Calculated properties

According to r2SCAN+rVV10, C₁₆H₁₂O₁₁U in P1̄ has a calculated SOC-corrected minimum direct gap of 2.23 eV.

According to r2SCAN, LiBi₂InO₆ in R3 has a calculated SOC-corrected minimum direct gap of 1.48 eV.

At the r2SCAN level, Hf₂ON₂ in P1 shows a calculated SOC-corrected minimum direct gap of 2.67 eV.

According to r2SCAN, Li2ScNpO6 in R3 has a calculated SOC-corrected minimum direct gap of 1.03 eV.

At the r2SCAN+rVV10 level, SrAu₂Br₈ in I422 shows a calculated SOC-corrected minimum direct gap of 0.97 eV.

At the r2SCAN level, LiUVO₆ in P1̄ shows a calculated SOC-corrected minimum direct gap of 2.33 eV.

According to r2SCAN+rVV10, RbCdInI₄ in P2₁/m has a calculated SOC-corrected minimum direct gap of 2.83 eV.

At the r2SCAN+rVV10 level, ThSnCl₆ in P3̄1c shows a calculated SOC-corrected minimum direct gap of 3.32 eV.

According to r2SCAN+rVV10, PbInClF₂ in P2₁/m has a calculated SOC-corrected minimum direct gap of 2.57 eV.

At the r2SCAN+rVV10 level, CH3Cl3Sn in Pnma shows a calculated SOC-corrected minimum direct gap of 4.20 eV.

According to r2SCAN+rVV10, IrBrCl₂ in Cm has a calculated SOC-corrected minimum direct gap of 1.96 eV.

According to r2SCAN, Ba₂BiNbO₆ in C2/m has a calculated SOC-corrected minimum direct gap of 2.06 eV. Experimentally, Ba2BiNbO6 (double perovskite, R-3) has a smallest direct gap of 3.24 eV (film, UV-vis transmission and reflection).

At the r2SCAN+rVV10 level, Ca₂IClF₂ in P4mm shows a calculated SOC-corrected minimum direct gap of 4.41 eV.

At the r2SCAN level, AgBiO₂ in C2/m shows a calculated SOC-corrected minimum direct gap of 2.39 eV.

According to r2SCAN, PaPdGeH in P3m1 has a calculated SOC-corrected minimum direct gap of 0.22 eV.

At the r2SCAN level, Y2W2O7(TeO3)2 in P-1 shows a calculated SOC-corrected minimum direct gap of 3.57 eV.